Simulation summary

cubic LaYRu4 (space group F-43m, no. 216) by PBEsol -> DOS within ~0.2 eV of E_F 1.302 states/eV per atom, Drude plasma energy ħω_p averaged over directions 3.664 eV, directionally averaged resistivity–mean free path product 12.24 10⁻¹⁶ Ω m²
tetragonal MnV3P2 (space group I4mm, no. 107) by LDA -> DOS within ~0.2 eV of E_F 0.860 states/eV per atom, spin polarization near E_F -10.79 %, highest spin moment of any atom 2.390 μ_B
tetragonal Co3Cu (space group I4/mmm, no. 139) by HSE06 -> DOS within ~0.2 eV of E_F 0.407 states/eV per atom, spin polarization near E_F -48.86 %, highest spin moment of any atom 2.144 μ_B
cubic Ti4BN3 (space group Pm-3m, no. 221), fixed Hf4BN3 cell by PBEsol -> DOS within ~0.2 eV of E_F 0.462 states/eV per atom
rhombohedral VTa2N3 (space group R32, no. 155), fixed VW2N3 cell by r2SCAN -> DOS within ~0.2 eV of E_F 0.039 states/eV per atom
Li4In3Ga (space group P4/mmm) by PBEsol (remark: doubtful) -> DOS within ~0.2 eV of E_F 0.279 states/eV per atom
tetragonal Pd2InCu3 (space group P4/mmm, no. 123), fixed Pd2AgCu3 cell by HSE06 -> DOS within ~0.2 eV of E_F 0.229 states/eV per atom
tetragonal Ta3In (space group P4/mmm, no. 123), (100) plane strained biaxially by +2.4% by HSE06 -> DOS within ~0.2 eV of E_F 0.441 states/eV per atom, avg. Fermi velocity v_F 4.305 10⁵ m/s, strain energy 15.27 meV atom⁻¹, avg. in-plane stress (+ = tension) 5.457 GPa
cubic MgTaNi2 (space group Fm-3m, no. 225), fixed MgTaRu2 cell by BEEF-vdW -> DOS within ~0.2 eV of E_F 0.962 states/eV per atom, avg. Fermi velocity v_F 3.015 10⁵ m/s, highest spin moment of any atom 0.000 μ_B
cubic Ti3ZnC (space group Pm-3m, no. 221) by PBEsol -> DOS within ~0.2 eV of E_F 0.617 states/eV per atom, Hill shear modulus 115.1 GPa, Young's modulus E in the Hill approximation 279.1 GPa, elastic stiffness c11 368.3 GPa, elastic stiffness c12 58.61 GPa, elastic stiffness c44 94.21 GPa
orthorhombic Sr3Fe2O5 (space group Immm, no. 71), under 6 GPa by r²SCAN+rVV10 -> DOS within ~0.2 eV of E_F 0.223 states/eV per atom, spin polarization near E_F -68.62 %, highest spin moment of any atom 3.202 μ_B [experimental value: Sr3Fe2O5 (Immm) at ambient pressure: ordered moment 2.76 μB (for Fe, 1.4 K, neutron powder diffraction)]
orthorhombic Ti2IrGe5 (space group C222, no. 21) by TM -> DOS within ~0.2 eV of E_F 0.495 states/eV per atom